compound & space group & system & method & remark & result & measured \\
\hline
Sc$_{2}$PdSb$_{3}$ & P$\bar{4}$m2 & -0.75% isotropic strain within the (001) plane & HSEsol & - & calculated band gap 0.00 eV & - \\
CoV & Pm$\bar{3}$m & -0.5% [110] uniaxial strain & GGA-PBEsol & - & orbital moment of the most magnetic element 0.037 μB; energy relative to the unstrained cell 0.173 meV/atom; uniaxial stress, positive in tension -0.896 GPa & - \\
Ca$_{2}$Zn$_{4}$AlGa$_{3}$ & C222 & fixed Ca$_{2}$Zn$_{4}$AlSn$_{3}$ cell & PET-OMat-S (machine-learned potential) & - & shear modulus (Hill average) 11.49 GPa; Young's modulus (Hill average) 29.63 GPa; Poisson's ratio (Hill average) 0.289; longitudinal speed of sound in a polycrystal 3.033 km/s; transverse speed of sound in a polycrystal 1.652 km/s; elastic Debye temperature 193.5 K & - \\
Ba$_{2}$CoCuN & P4/mmm & - & PET-OMat-S (machine-learned potential) & - & volume 23.5 Å³ per atom & - \\
NbMoPtAl$_{5}$ & Pmm2 & - & BEEF-vdW & - & formation energy -0.47 eV per atom & - \\
Rb2TeSeS4 & P1 & +2.4% uniaxial strain along [001] & HSE03+SOC & - & calculated smallest direct gap 1.822 eV & - \\
NiPd2Fe & P4/mmm & +1% biaxial strain in the (001) plane & r²SCAN & - & mean in-plane stress, positive in tension 1.795 GPa & - \\
Sc$_{3}$CoPt$_{2}$ & P4/mmm & - & LDA & - & formation energy -0.95 eV per atom & - \\
Sr$_{2}$AuAsO$_{6}$ & C2/m & -1.5% isotropic strain within the (010) plane & LMBJ & - & mean electron effective mass 2.62 electron masses & - \\
stannite Cu$_{2}$CdSiTe$_{4}$ & I$\bar{4}$2m & -4.5% isotropic strain within the (100) plane & MACE-MPA-0 (machine-learned potential) & - & volume 28.0 Å³ per atom & - \\
Ga$_{4}$BP$_{5}$ & R3m & - & r²SCAN & - & volume 18.5 Å³ per atom & - \\
trinickel tetraselenide & R$\bar{3}$m & - & vdW-DF2 & - & formation energy -0.20 eV per atom & - \\
Cs$_{2}$BiSbO$_{4}$ & C2 & - & r²SCAN & - & hole mass (harmonic mean over directions) 3.770 m_e & - \\
dinickel trioxide & Ia$\bar{3}$ & - & GGA-PBEsol & doubtful & formation energy -0.82 eV per atom & Ni2O3 (phase not stated): formation enthalpy = -487 kJ/mol, or -1.01 eV/atom (298 K) \\
potassium trichloride & R$\bar{3}$m & - & r²SCAN & - & formation energy -1.14 eV per atom & - \\
Tl$_{2}$LiAgBr$_{2}$Cl$_{2}$ & Pmm2 & - & CAM-B3LYP & - & onset of strong absorption (10 per μm) 6.829 eV; reflectance at 589 nm 9.726 %; refractive index at 589 nm 1.906; extinction coefficient at 589 nm 0.000; refractive index at 193 nm 2.441; extinction coefficient at 193 nm 0.018 & - \\
RuLaBa$_2$O$_6$ & R-3, rhombohedral & - & vdW-DF2 & - & largest spin moment on one atom 1.907 μB & RuLaBa2O6 (P-1): ordered moment = 1.96 μB (powder, for Ru, neutron diffraction) \\
C$_{6}$H$_{8}$As$_{2}$ & P2$_{1}$/c & at p = 4 GPa & HLE17 & - & mean electron effective mass 0.52 electron masses & - \\
CrIr2 & Cmcm & - & HISS & - & calculated band gap 0.00 eV & - \\
HfSn$_{2}$PtS$_{8}$ & P2/m & - & rev-vdW-DF2 & - & hole mass (harmonic mean over directions) 0.921 m_e & - \\
C$_{26}$H$_{26}$S$_{2}$ & P$\bar{1}$ & at p = 4 GPa & SevenNet-0+D3(BJ) (machine-learned potential) & without LO-TO splitting & highest zone-center phonon frequency 3287 cm⁻¹ & - \\
Co$_{2}$CuIn$_{2}$ & I4/mmm & -1.2% [100] uniaxial strain & vdW-DF2 & - & net magnetic moment 0.55 μB per atom & - \\
FeAlSn & I4mm & - & LDA & - & net magnetic moment 0.32 μB per atom & - \\
P3Cl14Br & I4/m & - & GGA-PBEsol & - & volume 26.0 Å³ per atom & - \\
In$_{6}$P$_{3}$AsSb$_{2}$ & P3m1 & - & r²SCAN & - & volume 29.2 Å³ per atom & - \\
Ni2CuGa & P4/mmm & on the lattice of Ni2CuSn & LDA & - & density of states within about 0.2 eV of the Fermi level 0.372 states/eV per atom; largest spin moment on one atom 0.000 μB & - \\
Al$_{2}$STe$_{2}$ & C2/m & - & HSE06+D3(BJ) & - & calculated band gap 2.61 eV & - \\
Ge$_{2}$Si$_{7}$C & Imm2 & - & r²SCAN & - & volume 18.5 Å³ per atom & - \\
RuCu3Al8 & C222 & - & GGA-PBEsol & - & density of states within about 0.4 eV of the Fermi level 0.405 states/eV per atom & - \\
Zr$_{3}$NbGa$_{2}$C$_{2}$ & P$\bar{3}$m1 & ordered P$\bar{3}$m1 structure with 0% unlike-atom pairs & MACE-MPA-0 (machine-learned potential) & - & energy relative to the P3m1 order 4.981 meV/atom & - \\
ZrRuIr$_{2}$ & P4/mmm & - & optB88-vdW & - & calculated band gap 0.00 eV & - \\
AlB$_{3}$As$_{4}$ & R3m & +2% [1$\bar{1}$00] uniaxial strain & HSE06 & - & calculated band gap 0.67 eV & - \\